DFT results

Experimentally, VO2 (Pnma) has a = 9.446 Å (quoted from Muller and Joubert, on the paper's own axes). Experimentally, unstrained VO2 (paramontroseite, orthorhombic, Pnma) has a density of 4 g/cm³. Within r²SCAN, paramontroseite VO2 (biaxially strained by -2% in the (001) plane) is found to have a cell length a of 9.095 Å, a unit cell dimension b of 2.778 Å, a length of lattice vector c of 4.892 Å, a D_calc of 4.456 g/cm3, a mean nearest-neighbor separation of 1.839 Å and a min. V–1NN distance of 1.829 Å.
When LaYO3 (Pnma) is measured, a = 6.086, b = 8.511, c = 5.89 Å (powder, diffraction, on the paper's own axes). orthorhombic perovskite LaYO3 was studied in r²SCAN, where its cell length a equals 6.089 Å, its unit cell dimension b equals 8.527 Å, its length of lattice vector c equals 5.884 Å, its D_calc equals 5.996 g/cm3, its mean nearest-neighbor separation equals 2.277 Å and its shortest distance between yttrium and a neighbouring atom equals 2.241 Å.
CdGeN2 (I-42d) (biaxially strained by -0.8% in the (001) plane) was studied in r²SCAN, where its cell length a equals 4.893 Å, its length of lattice vector c equals 8.740 Å, its D_calc equals 6.763 g/cm3, its mean nearest-neighbor separation equals 1.964 Å, its min. N–1NN distance equals 1.864 Å and its longest N–neighbour distance in the first coordination sphere equals 1.864 Å.
AuCuGa2O4 (P-6m2) (at a pressure of 8 GPa) was studied in HSE, where its cell length a equals 2.944 Å, its length of lattice vector c equals 11.75 Å, its D_calc equals 8.734 g/cm3, its mean nearest-neighbor separation equals 1.927 Å, its min. O–1NN distance equals 1.831 Å and its longest O–neighbour distance in the first coordination sphere equals 2.058 Å.